Ag3CuS2 [I4_1/amd, #141]
functional: revTPSS
cell length a: 8.101 Å
unit-cell parameter c: 12.615 Å
observed: a = 8.648, c = 11.788 Å (tetragonal jalpaite, powder, 300 K, diffraction)

zircon ErVO4
functional: vdW-DF2
cell length a: 7.212 Å
unit-cell parameter c: 6.407 Å
observed: a = 7.103, c = 6.305 Å (zircon)